Simulation summary

Q: What does DFT (r2SCAN) give for BaLaO [P4/nmm]?
A: The bulk modulus is 22 GPa.

Q: What does an optimally tuned hybrid with spin-orbit coupling give for LaB2O4Cl [#2]?
A: The theoretical energy band gap is 8.6 eV.

Task: estimate the DFT (r2SCAN) result for ThCr2Si2-type Pd2LaAs2.
Answer: shear elastic modulus 41 GPa and Young's modulus (Y) 109 GPa

Q: What does DFT (r2SCAN) give for Ga3In28BO48 [#2]?
A: The density ρ is 6.83 g/cm3, the energy relative to competing phases is 71 meV per atom and the cohesive energy is 4.56 eV per atom.

Task: estimate the DFT (r2SCAN) result for Hf15SiO32 [P1].
Answer: volume 11 Å³/atom

Q: What does DFT (r2SCAN) give for Ga7AgBa2 [#115]?
A: The volume is 23 Å³/atom.

Q: What does DFT (r2SCAN) give for Al4CoFe2 [#139]?
A: The bulk modulus is 113 GPa.

Task: estimate the DFT (r2SCAN) result for tricopper silicide [#194].
Answer: volume 12 Å³/atom

Q: What does DFT (r2SCAN) give for CuAu-ordered GaInP2?
A: The magnetic moment per atom is 0.0 μB per atom.

Q: What does DFT (r2SCAN) give for ZrSc3N4 [#65]?
A: The magnetic moment per atom is 0.0 μB per atom.

Q: What does DFT (r2SCAN) give for Ni2Ta4C [#227]?
A: The shear elastic modulus is 114 GPa and the Young's modulus (Y) is 297 GPa.

Task: estimate the DFT (r2SCAN) result for TiTa2Fe8Al [P3m1].
Answer: maximum local magnetic moment 2.44 μB, volume magnetization μ_0M 1.12 T, Fermi-level spin polarization magnitude 19 % and energy change from FM to the most stable non-FM ordering 23 meV per magnetic atom

Q: What does r²SCAN+rVV10 give for α-BaZn2As2 [Pnma] (remark: another defect is cheaper)?
A: The formation energy of the most stable exchange antisite pair is 3.20 eV.

Task: estimate the DFT (r2SCAN) result for the (131) surface of CeCu4Al [Cmmm].
Answer: specific surface energy 1.4 J/m^2

Task: estimate the DFT (r2SCAN) result for Ni3Y [#166].
Answer: volume 14 Å³/atom
In experiments on Ni3Y (R-3m), the volume is 14.57 Å³/atom (diffraction).

Task: estimate the DFT (r2SCAN) result for HgPt2Po3 [#164].
Answer: volume 27 Å³/atom

Task: estimate the HSEsol result for Sn4Pb11AgTe16 [#1].
Answer: density ρ 7.90 g/cm3 and energy relative to competing phases 24 meV per atom

Q: What does DFT (r2SCAN) give for Cu5CoSc6 [#71]?
A: The maximum local magnetic moment is 1.35 μB, the volume magnetization μ_0M is 0.00 T, the Fermi-level spin polarization magnitude is 0.00 % and the energy change from FM to the most stable non-FM ordering is -20 meV per magnetic atom.

Q: What does DFT (r2SCAN) give for CuSc3 [#62]?
A: The shear elastic modulus is 37 GPa and the Young's modulus (Y) is 92 GPa.

Task: estimate the r²SCAN+rVV10 result for a (11-20) slab of Cu2Rh3Sb [#164].
Answer: specific surface energy 2.0 J/m^2

Task: estimate the DFT (r2SCAN) result for a (221) slab of Co3Mn5 [#65].
Answer: specific surface energy 2.3 J/m^2

Q: What does DFT (r2SCAN) give for ZnPtPr2 [#225]?
A: The density ρ is 9.18 g/cm3, the energy relative to competing phases is 91 meV per atom and the electronic density of states at the Fermi level N(E_F) is 0.71 per eV per atom.

Q: What does a fit to the RPA's screening (on r²SCAN's bands) give for CuPbAsO4 [#2]?
A: The inverse screening length μ is 1.29 Å⁻¹.

Q: What does r²SCAN+rVV10 give for FeZnSi2O6 [#15]?
A: The ΔH_f is -2.4 eV per atom.